Calculated properties

K2TiS3 [Cmcm] was studied in r2SCAN+rVV10, where its energy of formation equals -1.60 eV per atom. Within DFT (r2SCAN), SrBiCo2O6 [P1] is found to have a largest atomic moment of 2.63 μB, a magnetisation of 0.51 T and a lead of parallel spins over the best other order of 12 meV per magnetic atom. Within r2SCAN with spin-orbit coupling, AgOsO3 [Pnma] is found to have a canting angle of 2.52 ° and a weak moment per magnetic atom of 0.083 μB. Lu3Zn2P3S2 [R3m] was studied in hybrid DFT (HSE06), where its bulk modulus in HSE06 equals 82 GPa, its shear modulus in HSE06 equals 47 GPa and its Young's modulus in HSE06 equals 120 GPa. Within DFT-PBEsol, Ti3HgH3 [Pm-3n] is found to have a volume of 10.7 Å³ per atom. ZnBeS2 [I-42d] was studied in DFT-PBE, where its density equals 3.19 g/cm³, its energy above competing phases equals 82 meV/atom and its cohesive energy equals 3.60 eV/atom. CaPdAs [P-6m2] (spin-paired calculation) was studied in DFT (r2SCAN), where its energy of formation equals -1.06 eV per atom. LiAu3 [Pm-3m] was studied in DFT (r2SCAN), where its volume equals 16.4 Å³ per atom. Experimentally, it has a volume of 15.68 Å³/atom (diffraction). Within r2SCAN+rVV10, ScCrN2 [Fmmm] is found to have a largest altermagnetic splitting of 0.29 eV, a mean altermagnetic splitting of 0.056 eV and a lead of the best altermagnetic order over the best other of 9.1 meV per magnetic atom. Within DFT (r2SCAN), Th5C3H4 [Immm] is found to have a largest atomic moment of 0.05 μB, a magnetisation of 0.05 T, a size of the spin polarisation at Fermi level of 13 % and a lead of parallel spins over the best other order of 4.5 meV per magnetic atom. Within DFT (r2SCAN), zinc germanium nitride [Pmc21] is found to have a density of 6.09 g/cm³ and a cohesive energy of 4.04 eV/atom. Ba2InO2N [Cmc21] (compare: mixture) was studied in LDA against the same mixture, where its energy in LDA above the mixture of its competing phases equals 75 meV per atom. RaThCl6 [Fdd2] was studied in DFT-PBE, where its volume equals 49.3 Å³ per atom. Gd2Ir3BeSi4 [P-4m2] was studied in DFT (r2SCAN), where its largest atomic moment equals 7.08 μB, its magnetisation equals 0.00 T, its size of the spin polarisation at Fermi level equals 0.0 % and its lead of parallel spins over the best other order equals -8 meV per magnetic atom. Within G0W0 from r2SCAN, LiGaSi2O6 [P21/c] is found to have a theoretical excess of the least direct gap over the band gap by G0W0, before the exciton of 0.02 eV. Within r2SCAN+rVV10, TlCuCdTe2 [I-4m2] is found to have a bulk modulus of 34 GPa.